DFT results

Compound & Symmetry & System & Functional & Theoretical E$_g$ [eV] & expt. \\
\hline
In4As3Sb & P-43m & - & LAK & 0.0 & - \\
anatase hafnium oxide (110) & No. 141 & 4.2 Å thick & HSE06@PBE & 4.5 & bulk HfO2 (monoclinic, P21/c): band gap 5.7 eV \\
alpha-germanium selenide & No. 62 & - & DFT (PBE) & 0.6 & band gap 1.2 eV (optical) \\
SnBiSbTe4 & R3m & - & hybrid DFT (HSE06) & 0.5 & - \\